Calculated properties

trigonal Sr<sub>3</sub>OS<sub>2</sub> (#164)
functional: SevenNet-l3i5 (machine-learned potential)
remark: without LO-TO splitting
highest optical phonon frequency at Γ: 327 cm⁻¹

cubic WTa (#227), constrained to the WMo lattice
functional: DFT-PBEsol
computed E<sub>gap</sub>: 0.00 eV

orthorhombic LaZn<sub>2</sub>HgSi (#42)
functional: DFT-r2SCAN
mean Hg–neighbor distance (4 nearest neighbors): 2.632 Å

monoclinic Mg<sub>2</sub>ZrO<sub>4</sub> (#12)
functional: SCAN+rVV10
orientationally averaged effective hole mass (harmonic average): 0.984 m₀

trigonal LaZrCu<sub>2</sub>Sb<sub>2</sub> (#164)
functional: DFT-PBEsol
out-of-plane (c-axis) ρλ product: 21.40 10⁻¹⁶ Ω m²
ν (Hill average): 0.266
polycrystalline longitudinal elastic wave velocity v<sub>l</sub>: 4.676 km s⁻¹
isotropic aggregate V<sub>S</sub>: 2.640 km s⁻¹
Θ<sub>D</sub> (elastic): 316.4 K

tetragonal CaCuGeSi<sub>2</sub> (#107), constrained to the CaPtGeSi<sub>2</sub> lattice
functional: DFT-r2SCAN
DOS within ~0.2 eV of E<sub>F</sub>: 0.194 states/eV per atom
direction-averaged Drude plasma frequency: 5.444 eV
in-plane Drude plasma frequency: 6.460 eV
Drude ħω_p (c-axis component): 2.332 eV
directionally averaged resistivity–mean free path product: 19.28 10⁻¹⁶ Ω m²
ρλ perpendicular to the c-axis: 14.23 10⁻¹⁶ Ω m²

orthorhombic InAlSb<sub>2</sub> (#65)
functional: DFT-PBEsol
atomic volume: 25.8 Å3/atom

trigonal MgScZr (#156)
functional: PBEsol+SOC
remark: doubtful
average electron speed at the Fermi level: 2.119 10⁵ m/s

tetragonal SrPt<sub>2</sub>In<sub>2</sub> (#139)
functional: DFT-r2SCAN
electrical resistivity at 300 K: 13.7 micro-ohm cm

orthorhombic Sc<sub>2</sub>Se<sub>3</sub> (#62), under biaxial strain of +4.5% in the (001) plane
functional: DFT-r2SCAN
remark: without LO-TO splitting
highest optical phonon frequency at Γ: 270 cm⁻¹

Cu2CoCrO4 (C2/m), +1.2% biaxial strain in the (001) plane
functional: DFT-HSE06
computed E<sub>gap</sub>: 2.56 eV

Au4In7Pd (P-43m)
functional: r2SCAN+SOC
DOS within ~0.4 eV of E<sub>F</sub>: 0.386 states/eV per atom

Cu2AuZn3 (P4/mmm)
functional: PET-OMAD-S (machine-learned potential)
remark: doubtful: it relaxed to a cell whose proportions differ from the given one's by over 8%
formation enthalpy: -0.14 eV per atom

tetragonal ZrTe (#129), under biaxial strain of -2.4% in the (001) plane
functional: vdW-DF3-opt1
atomic volume: 23.9 Å3/atom
experiment: unstrained ZrTe (P-6m2): volume = 23.68 Å³/atom (diffraction)

TaNb3Ti2C3 (P3m1)
functional: rVV10
DOS within ~0.2 eV of E<sub>F</sub>: 0.818 states/eV per atom

CrAg3S4 (P-43m)
functional: DFT-PBEsol
atomic volume: 25.5 Å3/atom

FeCo3Ni2Zn2N2 (Fmmm)
functional: PET-OMat-S (machine-learned potential)
remark: doubtful: the cell and its end members may not have kept one structure
formation energy referenced to the P4/mmm phases of Fe<sub>2</sub>NiZnN and Co<sub>2</sub>NiZnN: 1.811 meV per atom

ZrAu6Al (P4/mmm)
functional: DFT-PBEsol
atomic volume: 17.3 Å3/atom

tetragonal MgSc<sub>2</sub>GeN<sub>4</sub> (#121)
functional: RS-DDH
computed E<sub>gap</sub>: 4.17 eV

rhombohedral Sc<sub>2</sub>ZnGeO<sub>6</sub> (#148)
functional: DFT-PBEsol
atomic volume: 10.8 Å3/atom

tetragonal Y<sub>4</sub>SbS<sub>3</sub> (#139)
functional: DFT-PBEsol
formation enthalpy: -1.83 eV per atom

La3YO8 (Cm)
functional: DFT-HSE06
formation enthalpy: -3.00 eV per atom

Ta2FeCoNi4 (Cmmm)
functional: DFT-r2SCAN
remark: doubtful: the reference from which the result counts may be unsound
formation energy referenced to the I4/mmm phases of TaCoNi<sub>2</sub> and TaFeNi<sub>2</sub>: -5.523 meV per atom

orthorhombic La<sub>3</sub>Y<sub>3</sub>Zn<sub>3</sub>AlSn<sub>2</sub> (#44), constrained to the La<sub>3</sub>Y<sub>3</sub>Zn<sub>3</sub>AlGa<sub>2</sub> lattice
functional: DFT-r2SCAN
mean distance to the closest neighbouring atom: 3.143 Å
average nearest-neighbor distance at the 8-coordinate Sn site: 3.205 Å